First-principles data

Crystal & Space group & Method & r2SCAN electronic dielectric constant & measured \\
\hline
TlInCl2 & #11 & DFT (r2SCAN) & 5.41 & - \\
La2SnS5 & #55 & DFT (r2SCAN) & 10.00 & - \\
CsCuO & Cmcm & DFT (r2SCAN) & 3.81 & - \\
B1 magnesium selenide & - & DFT (r2SCAN) & 5.76 & electronic permittivity 5.95 (rock-salt) \\
KAlICl3 & #33 & DFT (r2SCAN) & 2.37 & - \\
NaB2CO5 & #1 & DFT (r2SCAN) & 2.00 & - \\
NaScS2 & #227 & DFT (r2SCAN) & 5.58 & - \\
Y3Zn3N5 & #160 & DFT (r2SCAN) & 7.90 & - \\
Mg2TaN3 & #12 & DFT (r2SCAN) & 7.26 & - \\
rhombohedral strontium uranate & - & DFT (r2SCAN) & 5.63 & - \\
Li2BaP2O7 & #35 & DFT (r2SCAN) & 2.74 & - \\
Sr2SiO4 & P-3m1 & DFT (r2SCAN) & 3.06 & - \\
double perovskite Pb2MgTeO6 & #148 & DFT (r2SCAN) & 5.06 & - \\
K3As5O9 & #157 & DFT (r2SCAN) & 2.87 & - \\
Cs3Au3Bi2 & #166 & DFT (r2SCAN) & 8.25 & - \\
K2Sr(O2)2 & #194 & DFT (r2SCAN) & 2.85 & - \\
Ba4CdZnP4 & #4 & DFT (r2SCAN) & 9.11 & - \\
thorium nitride chloride & #129 & DFT (r2SCAN) & 5.45 & - \\
berlinite AlPO4 & P3121 & DFT (r2SCAN) & 2.27 & electronic permittivity 2.35 (along c, optical value quoted from Weber's handbook) \\
CuSnF3 & #160 & DFT (r2SCAN) & 4.33 & - \\
YZn3N3 & #194 & DFT (r2SCAN) & 7.70 & - \\
Cs2NaIrF6 & Fm-3m & DFT (r2SCAN) & 2.50 & - \\
InPF6 & #166 & DFT (r2SCAN) & 2.37 & - \\
Tl2HfF6 & #15 & DFT (r2SCAN) & 3.27 & - \\